Compound & Symmetry & Case & Theory & Remark & Result & measured \\
\hline
rhombohedral CdZnSSe & R3m & - & GGA-PBEsol & - & CBM effective mass 0.10 m₀ & - \\
monoclinic GePS & C2/m & - & vdW-DF-cx & - & electronic density of states near the Fermi level (within about 0.2 eV) 0.306 states/eV per atom & - \\
trigonal GePb8C3 & P3m1 & biaxially strained by -0.5% in the (0001) plane & HSE & - & computed energy gap 0.0 eV & - \\
rhombohedral Mg3MoO6 & R3 & - & HSE & - & computed direct band gap 3.991 eV & - \\
monoclinic AsOF & P21 & - & HSE06+D3(BJ) & - & CBM effective mass 1.06 m₀ & - \\
trigonal ZnSnCl6 & P-3 & - & PET-MAD-S 1.6+D3(BJ) (machine-learned potential) & - & E_f -1.2 eV atom⁻¹ & - \\
ZrTi2MoZn2 & Cmmm & +3% uniaxial strain along [001] & GGA-PBEsol & - & electronic density of states near the Fermi level (within about 0.2 eV) 0.876 states/eV per atom; elastic strain energy 3.941 meV per atom; stress along the uniaxial loading direction (positive for tension) 2.258 GPa & - \\
tetragonal Mn2Ir2Co2GaSi & P-4m2 & biaxially strained by +0.75% in the (001) plane & GGA-PBEsol & - & lattice strain Δd/d_0 of the (001) planes -1.028 % & - \\
Gd3SbO3 & C2/m & at 5 GPa & HISS & not the ground state & computed energy gap 1.0 eV & - \\
monoclinic SnPbHg6Se6Te2 & Pm & - & GGA-PBEsol & - & mean atomic volume 25 Å³/atom & - \\
triclinic C4H6N4O3S2 & P-1 & at p = 2 GPa & HSE06+D3(BJ) & doubtful: the cell isn't fully relaxed & mean atomic volume 10 Å³/atom & C4H6N4O3S2 (P-1) at ambient pressure: volume 10.81 Å³/atom (100 K, diffraction) \\
CrPdP & P-62m & spins 120° order & HSE & - & electronic density of states near the Fermi level (within about 0.2 eV) 0.356 states/eV per atom; largest local spin magnetic moment μ_spin 3.309 μB & - \\
tetragonal CaAg2Sn2 & I4/mmm & - & PET-OMat-S (machine-learned potential) & - & Hill shear modulus 14.46 GPa; Young's modulus (Voigt–Reuss–Hill average) 39.44 GPa; Poisson's ratio (Hill) 0.363; longitudinal wave velocity of the polycrystalline aggregate 3.225 km/s; transverse wave speed c_T in a polycrystalline solid 1.494 km/s; Debye characteristic temperature from elastic data 170.7 K & - \\
orthorhombic AlNb2Mo & Immm & - & LDA & - & E_f -0.1 eV atom⁻¹ & - \\
tetragonal CdHg4S5 & I-4 & - & Stillinger-Weber (force field) & - & C44 32.54 GPa; Poisson's ratio (Hill) 0.321; longitudinal wave velocity of the polycrystalline aggregate 3.808 km/s; transverse wave speed c_T in a polycrystalline solid 1.955 km/s; Debye characteristic temperature from elastic data 222.7 K & - \\
Nb2Os3Sn2 & R3m & - & WC & doubtful: it includes the strain energy of another functional's geometry & E_f 0.0 eV atom⁻¹ & - \\
tetragonal Co3FePdNi3 & P4mm & - & HSE & doubtful: it includes the strain energy of another functional's geometry & E_f -0.1 eV atom⁻¹ & - \\
tetragonal SrCu2SiS4 & P-42c & at p = 6 GPa & r²SCAN & doubtful & CBM effective mass 0.43 m₀ & - \\
Y5PAs4 & Immm & - & PET-MAD-S 1.6 (machine-learned potential) & without LO-TO splitting & ω_max(Γ) 267 1/cm & - \\
Sc3CoGa3Ge2 & P-62m & +1.5% uniaxial strain along [1-100] & HSE & - & mean atomic volume 17 Å³/atom & - \\
rhombohedral FeCuBi2O6 & R3 & - & GGA-PBEsol & not the ground state & largest local spin magnetic moment μ_spin 2.132 μB & - \\
rutile HfO2 & - & - & GLLB-SC & - & computed direct band gap 7.007 eV & HfO2 (monoclinic, P21/c): smallest direct gap 5.61 eV (powder, 300 K, diffuse reflectance) \\
rhombohedral MgPbSSe & R3m & -2.4% [0001] uniaxial strain & LDA & - & mean atomic volume 22 Å³/atom & - \\
MgZnMo2N4 & P-3m1 & -1.2% uniaxial strain along [0001] & r²SCAN & doubtful & CBM effective mass 0.57 m₀ & - \\